* RhPt5Al4 [P4/mmm]: GGA-PBEsol volume 14.2 Å³ per atom
* β-As$_{2}$Te$_{3}$ [R$\bar{3}$m, rhombohedral]: SCAN+rVV10 volume 27.7 Å³ per atom [experimental value: As2Te3 (C2/m): volume 28.35 Å³/atom (300 K, diffraction)]